1. RuCoSn8 (space group I-4c2, No. 120): SevenNet-0 (machine-learned potential) elastic constant C44 9.56 GPa, Poisson's ratio (Hill) 0.405, longitudinal sound velocity vl (polycrystalline) 3.227 km s⁻¹, shear sound speed (polycrystalline) 1.291 km s⁻¹, Debye temperature from elastic constants 152.8 K
2. VNbC2 (space group P4/mmm, No. 123): PET-OMAD-S (machine-learned potential) elastic constant C44 121.3 GPa, Poisson's ratio (Hill) 0.264, longitudinal sound velocity vl (polycrystalline) 8.353 km s⁻¹, shear sound speed (polycrystalline) 4.727 km s⁻¹, Debye temperature from elastic constants 726.2 K
3. In2GaSb3 (space group I-4m2, No. 119): DFT (PBEsol) elastic constant C44 29.63 GPa, Poisson's ratio (Hill) 0.284, theoretical Vickers hardness (Hv, empirical model) 3.440 GPa, longitudinal sound velocity vl (polycrystalline) 3.658 km s⁻¹, shear sound speed (polycrystalline) 2.009 km s⁻¹, Debye temperature from elastic constants 208.7 K
4. AuCu2AsSe4 (space group P-42m, No. 111): PET-MAD-S 1.6 (machine-learned potential) elastic constant C44 16.96 GPa
5. Cd2SeTe (space group R3m): SevenNet-0 (machine-learned potential) elastic constant C44 9.27 GPa
6. Ni4SnSi3 (space group R3, No. 146): MACE-MPA-0 (machine-learned potential) elastic constant C44 11.30 GPa
7. Ba2FeVO6 (space group P4/mmm): CHGNet 0.3.0 (machine-learned potential) elastic constant C44 66.13 GPa, Poisson's ratio (Hill) 0.292, longitudinal sound velocity vl (polycrystalline) 5.896 km s⁻¹, shear sound speed (polycrystalline) 3.193 km s⁻¹, Debye temperature from elastic constants 449.7 K
8. rock-salt HfN (space group Fm-3m, No. 225): DFT (PBEsol) elastic constant C44 126.6 GPa, Poisson's ratio (Hill) 0.254, longitudinal sound velocity vl (polycrystalline) 6.087 km s⁻¹, shear sound speed (polycrystalline) 3.498 km s⁻¹, Debye temperature from elastic constants 514.3 K; vs observed: C44 150 GPa (295 K, neutron scattering), Poisson's ratio 0.25 (cubic), Debye temperature 421 K (calorimetric)
9. Sn3N4 (space group P31c): PET-OMAD-S (machine-learned potential) elastic constant C44 45.96 GPa, Poisson's ratio (Hill) 0.341, theoretical Vickers hardness (Hv, empirical model) 6.875 GPa, longitudinal sound velocity vl (polycrystalline) 5.716 km s⁻¹, shear sound speed (polycrystalline) 2.806 km s⁻¹, Debye temperature from elastic constants 365.5 K; vs observed: Sn3N4 (γ, spinel, Fd-3m): Vickers hardness 11 GPa
10. Li2Pb2Mg2O5 (space group P-3m1): MACE-MPA-0 (machine-learned potential) elastic constant C44 48.54 GPa
11. TiPtSi2 (space group P4/mmm, No. 123), constrained to the TiNiSi2 lattice: DFT (PBE) elastic constant C44 49.09 GPa
12. Mo4BCP2 (space group P-3m1, No. 164): SevenNet-0 (machine-learned potential) elastic constant C44 85.06 GPa, Poisson's ratio (Hill) 0.399, longitudinal sound velocity vl (polycrystalline) 6.908 km s⁻¹, shear sound speed (polycrystalline) 2.829 km s⁻¹, Debye temperature from elastic constants 406.9 K
13. Zn6S3Te2Se (space group P31m, No. 157): PET-OMAD-S (machine-learned potential) elastic constant C44 21.94 GPa, Poisson's ratio (Hill) 0.304, longitudinal sound velocity vl (polycrystalline) 4.412 km s⁻¹, shear sound speed (polycrystalline) 2.340 km s⁻¹, Debye temperature from elastic constants 275.6 K
14. In2AlPSb2 (space group I-4m2): optB88-vdW elastic constant C44 31.89 GPa, Poisson's ratio (Hill) 0.275, theoretical Vickers hardness (Hv, empirical model) 3.704 GPa, longitudinal sound velocity vl (polycrystalline) 4.087 km s⁻¹, shear sound speed (polycrystalline) 2.278 km s⁻¹, Debye temperature from elastic constants 240.2 K
15. LiCaP (space group P-62m, No. 189): PET-OMAD-S+D3(BJ) (machine-learned potential) elastic constant C44 58.39 GPa, Poisson's ratio (Hill) 0.174, longitudinal sound velocity vl (polycrystalline) 7.019 km s⁻¹, shear sound speed (polycrystalline) 4.409 km s⁻¹, Debye temperature from elastic constants 553.6 K
16. LaTeF (space group P4/nmm, No. 129): PET-MAD-S 1.6 (machine-learned potential) elastic constant C44 32.78 GPa